Computed values

Within HISS, delafossite CuInO2 (sheared by +4.5% between the [1-100] and [11-20] axes) (remark: doubtful: the k-points may have missed a band edge, or a crossing of bands) is found to have a calculated band gap of 2.66 eV. UCd2O5 (C2/c) ((001) in-plane biaxial strain of +2%) was studied in HISS+SOC, where its calculated smallest direct gap equals 4.457 eV and its hole mass (harmonic mean over directions) equals 2.365 m_e. ordered Ga1.75Al0.25NP (P3m1) was studied in PET-OMat-S (machine-learned potential) (remark: without LO-TO splitting), where its highest zone-center phonon frequency equals 604 cm-1. SrGeS2 (P4/mmm) was studied in LDA (remark: without LO-TO splitting), where its highest zone-center phonon frequency equals 294 cm-1. Within LDA, D019 V3Sn ((0001) in-plane biaxial strain of -1.5%) is found to have a volume of 14.4 Å³/atom. In the lab, unstrained V3Sn (P63/mmc) shows a volume of 15.99 Å³/atom (diffraction). C2Cl4N3P (Cmcm) (-0.5% biaxial strain in the (001) plane) was studied in rVV10 (remark: doubtful), where its mean electron effective mass equals 3.53 m_e. P4Se2S3 (C2/c) was studied in rev-vdW-DF2 (remark: doubtful), where its extinction coefficient at 589 nm equals 1.332. Within AM05, CdRuNi2C (P4/mmm) is found to have a volume of 11.8 Å³/atom. Within MACE-MPA-0 (machine-learned potential), ordered Hf0.5Zr0.5Pd6In (I4/mmm) is found to have a formation energy of -0.68 eV/atom. Within PBEsol, ordered Mg1.5Zn0.5VO4 (R-3m) is found to have a net magnetic moment of 0.14 μB/atom. Co2Cu2Ni (P-1) (P-1 order with 61% unlike pairs) was studied in HSE06 (remark: doubtful: it includes the strain energy of another functional's geometry), where its energy relative to the C2/m order equals -4.817 meV/atom. C4H6Cl10Si4 (P-1) (at a pressure of 2 GPa) was studied in rVV10, where its lowest optical phonon at the zone centre (negative if imaginary) equals 58.08 cm⁻¹. α-PbO2 (Pbcn) (at a pressure of 8 GPa) was studied in PET-OMat-S (machine-learned potential), where its volume equals 13.3 Å³/atom. In experiments on PbO2 (Pbcn) at ambient pressure, the volume is 13.49 Å³/atom (diffraction). Mo4Ru5Ag (C2/m) was studied in PET-MAD-S 1.6 (machine-learned potential) (remark: without LO-TO splitting), where its highest zone-center phonon frequency equals 235 cm-1. ZnWN2 (P6_3mc) (at a pressure of 20 GPa) was studied in r2SCAN (remark: doubtful: the gap is so narrow that the bands may be crossed or inverted), where its calculated smallest direct gap equals 1.649 eV. Within r2SCAN, ordered Cd0.625Hg0.375S (P3m1) ((11-20) in-plane biaxial strain of +1.6%) is found to have a strain normal to the (11-20) plane of -1.796 %.